Boltzmann equation in PET-OMat, on a structure that the potential relaxed and DFT didn't run on Ni2SeClO3F [P212121], temperature: 300 finished: MLIP-BTE fraction of phonon thermal conductivity arising from intermode tunneling at room temperature = 23.37 %, four-phonon scattering fraction for heat-carrying phonons at room temperature (BTE, MLIP) = 9.8 %, Λ at κ_cum/κL = 0.5 (MLP-based phonon BTE, 300 K) = 13.3 nm, a-axis lattice thermal conductivity at room temperature (BTE, machine-learned potential) = 2.00 W/m-K, MLIP-based phonon thermal conductivity in the b direction at room temperature from Boltzmann transport theory = 1.69 W/m-K, lattice thermal conductivity along the c axis at room temperature (BTE, MLIP) = 1.24 W/m-K
DFT-r2SCAN run on intermetallic CuZn2 [Cmcm], spin-orbit: if heavy finished: 300 K resistivity of 8-nm-wide square nanowires from r2SCAN, corrected for spin-orbit interaction where applicable = 12.4 uOhm cm
DFT-r2SCAN run on NaB3Se5 [Pna21] finished: bulk modulus B0 = 28 GPa
phonons alone in r²SCAN, at 300 K run on As2 Cu1 Nb1 Si2 Zr1 [P4/nmm], spin-orbit: if heavy finished: phonon-limited electrical resistivity at room temperature (r2SCAN, including any spin-orbit correction) = 51.61 uOhm cm, electron MFP at room temperature (r²SCAN, incl. SOC correction if any) = 6.2 nm
DFT-PBEsol run on vanadium nickel boride V3NiB5 [Cmcm] finished: modulus of rigidity (G) = 220 GPa, E = 527 GPa
DFT-r2SCAN run on Ag1 As1 Ga2 S2 [P63mc] finished: bulk modulus B0 = 69 GPa
DFT-r2SCAN run on Sc2S3 [C2/m], temperature: 300 finished: κL along the highest-κ direction at room temperature (r2SCAN, BTE) = 7.95 W/m-K, isotope-pure κph at room temperature, averaged over directions (BTE, r2SCAN) = 5.13 W/m-K, r2SCAN BTE 4ph share of heat-carrying phonon scattering at room temperature = 6.2 %, cutoff MFP giving half of the total lattice thermal conductivity at room temperature by the BTE with the r2SCAN meta-GGA = 39.9 nm, κL along a at room temperature (BTE, r2SCAN) = 3.97 W/m-K, phonon thermal conductivity along b at room temperature from r²SCAN Boltzmann transport calculations = 7.95 W/m-K
r²SCAN+rVV10 run on strontium oxide SrO2 [C2/c] finished: bulk modulus B0 = 73 GPa
r²SCAN+rVV10 run on F13 H1 Hf2 Mg2 O1 [P1] finished: bulk modulus B0 = 54 GPa
DFT-r2SCAN run on C2 Mo2 N2 Nb1 Ta1 [P3m1] finished: mass per unit volume = 10.21 g cm⁻³, signed distance to the hull of all other phases (positive above) = 80 meV per atom, E_coh per atom = 6.98 eV/atom, D(EF) = 0.36 per eV per atom
r²SCAN+rVV10 run on CsCl-type LiHg [Pm-3m] finished: bandwidth of hyperbolic dispersion = 0.00 eV, CIE 1976 a,b chroma = 3, lightness in CIE L*a*b* colour space = 90, a* value = 1, yellowness (b*) = -3, smallest eigenvalue of the plasma frequency tensor = 8.53 eV
an optimally tuned hybrid with spin-orbit coupling run on Ga2 Ge1 N4 Zn1 [Pmn21] finished: theoretical E_gap = 3.5 eV; vs experiment: Ga2 Ge1 N4 Zn1 (alloy, P63mc): band gap 3.02 eV
DFT-r2SCAN run on B4 N1 Na1 O2 Sc4 [P-3m1] finished: theoretical E_gap = 0.0 eV
r²SCAN, for the best-conducting or the mean polarisation run on MgHf3CN3 [Pm-3m] finished: energy of the lowest-lying plasmon mode for the most conducting or the mean polarization = 1.68 eV
PBEsol, with HSE06's band energies run on Li4In3AlGe4 [P-43m], carriers: holes finished: hole mobility μh along the most favorable axis, calculated with full matrix elements = 320 cm²/Vs, μ(m*_DOS/m0)^(3/2) for holes = 530 cm²/Vs, momentum relaxation time τm for holes = 56 fs, thermopower magnitude at a hole density of 10¹⁸ cm⁻³ from the same model = 490 uV/K, percentage of hole resistivity due to acoustic phonon scattering (rounded to the nearest 5%) = 10 %, HSE06 valence-band density-of-states mass = 1.41 m_e
DFT-r2SCAN run on strontium osmium iridium silicide SrOsIrSi2 [I-4m2] finished: mass per unit volume = 9.68 g cm⁻³, signed distance to the hull of all other phases (positive above) = 10 meV per atom, E_coh per atom = 6.02 eV/atom, D(EF) = 0.44 per eV per atom